DFT-PBEsol predicts that LiNi7 (Fm-3m, cubic) (keeping the PtNi7 lattice) (remark: without LO-TO splitting) has a highest Γ-point phonon frequency of 448 cm-1.
DFT-PBEsol gives Na3MnH6 (R-3, rhombohedral) ((11-20) biaxial strain, ε = -1.2%) (remark: without LO-TO splitting) a highest Γ-point phonon frequency of 1814 cm-1.
DFT-HSE06 gives Ti6PdPt (Pm-3, cubic) (remark: without LO-TO splitting) a highest Γ-point phonon frequency of 297 cm-1.
SevenNet-0 (machine-learned potential) gives Nb3Al5 (Cmmm, orthorhombic) (remark: doubtful: it relaxed to a cell whose proportions differ from the given one's by over 8%; without LO-TO splitting) a highest Γ-point phonon frequency of 333 cm-1.
DFT-r2SCAN predicts that Y3InN (Pm-3m, cubic) (remark: without LO-TO splitting) has a highest Γ-point phonon frequency of 404 cm-1.
DFT-PBEsol predicts that BaSr2CaSe4 (P2/m, monoclinic) (under uniaxial strain of -3% in the [100] direction) (remark: without LO-TO splitting) has a highest Γ-point phonon frequency of 189 cm-1.
DFT (LDA) gives V6PtSi (Pm-3, cubic) (remark: without LO-TO splitting) a highest Γ-point phonon frequency of 340 cm-1.
DFT-r2SCAN gives scheelite LuVO4 ((110) biaxial strain, ε = -0.5%) (remark: without LO-TO splitting) a highest Γ-point phonon frequency of 846 cm-1. In experiments on unstrained LuVO4 (I41/a), the highest zone-centre phonon is 830 cm⁻¹ (Raman).